First-principles data

Calculations on La5RhTe4 (C2/m) with r2SCAN+rVV10 yield an average volume per atom of 32.6 Å3/atom. Calculations on MgTiO2 (P6_3/mmc) with r2SCAN meta-GGA yield an average volume per atom of 9.3 Å3/atom. Calculations on CuAu4Be (P4/mmm) with r2SCAN meta-GGA yield an average volume per atom of 14.9 Å3/atom. With r2SCAN+rVV10, we obtain for CsTmCdTe3 (Cmcm) an average volume per atom of 36.3 Å3/atom. As measured, it has a volume of 36.54 Å³/atom (293 K, diffraction). Calculations on Sc2PS (R-3m) with r2SCAN+rVV10 yield an average volume per atom of 18.1 Å3/atom. Calculations on NaMgAlP2 (P2_1/c) with r2SCAN meta-GGA yield an average volume per atom of 20.7 Å3/atom. Calculations on CuAlTe2 (I-42d) with r2SCAN+rVV10 yield an average volume per atom of 27.0 Å3/atom. Calculations on SrNd2Ga2O7 (P2_1/c) with r2SCAN meta-GGA yield an average volume per atom of 15.5 Å3/atom. With HSE06 hybrid DFT, we obtain for AgCdAsS3 (P4322) an average volume per atom of 21.4 Å3/atom. With HSE06 hybrid DFT, we obtain for Si31C33 (P-43m) an average volume per atom of 10.1 Å3/atom. Calculations on Heusler Pd2HfAl (Fm-3m) with r2SCAN meta-GGA yield an average volume per atom of 16.3 Å3/atom. With r2SCAN meta-GGA, we obtain for Mg4Cd4Zn7GeSe16 (I-4) an average volume per atom of 25.6 Å3/atom. With r2SCAN meta-GGA, we obtain for V3TcMn2 (Cmmm) an average volume per atom of 13.4 Å3/atom. Calculations on beta-SnS (Cmcm) with HSE06+D3 yield an average volume per atom of 22.6 Å3/atom. In experiments on SnS (Pnma), the volume is 24.31 Å³/atom (diffraction). With r2SCAN meta-GGA, we obtain for VRe3N2 (P-6m2) an average volume per atom of 11.0 Å3/atom. Calculations on Be2SiC2 (P-4m2) with r2SCAN meta-GGA yield an average volume per atom of 8.2 Å3/atom. With r2SCAN meta-GGA, we obtain for LaBiGa2O6 (Cmc2_1) an average volume per atom of 11.9 Å3/atom. With HSE06 hybrid DFT, we obtain for CaAl2O4 (P2_1/m) an average volume per atom of 10.7 Å3/atom. Measurements on CaAl2O4 (P21/c) find a volume of 12.73 Å³/atom (diffraction). Calculations on Pt (P6_3/mmc) with r2SCAN meta-GGA yield an average volume per atom of 15.3 Å3/atom. As measured, Pt (Fm-3m) has a volume of 15.08 Å³/atom (diffraction). With r2SCAN meta-GGA, we obtain for Ca3Zn3Sb4 (I-43d) an average volume per atom of 24.6 Å3/atom. With HSE06 hybrid DFT, we obtain for Na5Mo2O8(OH)·H2O (P2_1/m) an average volume per atom of 14.0 Å3/atom. With r2SCAN meta-GGA, we obtain for BiZr31O64 (Amm2) an average volume per atom of 11.4 Å3/atom. Calculations on GaGe3As4 (P4_332) with r2SCAN+rVV10 yield an average volume per atom of 24.4 Å3/atom. Calculations on Sc37Si30S7 (Amm2) with r2SCAN meta-GGA yield an average volume per atom of 18.9 Å3/atom. With r2SCAN+U, we obtain for NiMnGe2O6 (R-3) an average volume per atom of 10.1 Å3/atom. With r2SCAN meta-GGA, we obtain for BiCu3Se4 (I-42m) an average volume per atom of 23.4 Å3/atom. Calculations on V2W8Mo2O35 (P-1) with r2SCAN+rVV10 yield an average volume per atom of 13.6 Å3/atom. Calculations on Ca2Cu6Pt7AuO24 (P-1) with r2SCAN+U yield an average volume per atom of 10.6 Å3/atom. With r2SCAN+rVV10, we obtain for CuAlSi2As4 (P-42m) an average volume per atom of 20.9 Å3/atom. Calculations on SrSnNb4O12 (P-1) with r2SCAN meta-GGA yield an average volume per atom of 13.3 Å3/atom. With r2SCAN+U, we obtain for Cs3GaNb4W4O24 (P1) an average volume per atom of 15.8 Å3/atom. With r2SCAN+rVV10, we obtain for Ta8SnBi (P4mm) an average volume per atom of 20.0 Å3/atom.